Computed values

At the MACE-MPA-0 (machine-learned potential) level, ordered Sn0.2Si0.8C [I-4m2] ((001) plane strained biaxially by -1.5%) shows a mean atomic volume of 11.4 Å^3/atom.
According to MACE-MPA-0 (machine-learned potential), ZrCs2Br3I3 [R3m] ((0001) plane strained biaxially by +1%) has a mean atomic volume of 45.4 Å^3/atom.
At the DFT (LDA) level, HfTiCN [P4/mmm] ((001) plane strained biaxially by +1.5%) shows a mean atomic volume of 10.8 Å^3/atom.
At the PBE+D3(BJ) level, ordered AlAs0.25P0.75 [P-43m] shows a mean atomic volume of 20.9 Å^3/atom.
According to DFT-PBEsol, ordered HfGe0.5Si0.5O4 [I-4] has a mean atomic volume of 9.9 Å^3/atom.
At the DFT (LDA) level, GeSe [P6_3mc] shows a mean atomic volume of 26.7 Å^3/atom. Experiment gives GeSe (Pnma) a volume of 22.57 Å³/atom (diffraction).
According to PET-OMat-S (machine-learned potential), AlZr3Ti2 [R32] has a mean atomic volume of 20.1 Å^3/atom.
According to DFT-PBEsol, PdPt3Si4 [Amm2] (+2% uniaxial strain along [010]) has a mean atomic volume of 14.3 Å^3/atom.
According to DFT-PBE, CsCl-type HgMn [Pm-3m] has a mean atomic volume of 18.1 Å^3/atom. In the lab, it shows a volume of 18.38 Å³/atom (diffraction).
At the DFT-PBE level, ordered CoGe0.25Si0.75 [P2_1] (at 10 GPa) shows a mean atomic volume of 10.8 Å^3/atom.
According to PET-MAD-S 1.6 (machine-learned potential), VTaO5 [C2/m] has a mean atomic volume of 16.9 Å^3/atom. Experimentally, VTaO5 (Pnma) has a volume of 16.19 Å³/atom (diffraction).
At the PBEsol+D3(BJ) level, As [Cmce] shows a mean atomic volume of 20.1 Å^3/atom. Experimentally, As (Cmce) has a volume of 22.13 Å³/atom (diffraction).